{"formula": "MgZnO2", "sg": "R-3m", "experimental value": "MgZnO2 (alloy, P63mc): band gap = 4.5 eV (film)", "xc": "HSE06+D3(BJ)", "calculated smallest direct gap [eV]": 4.050}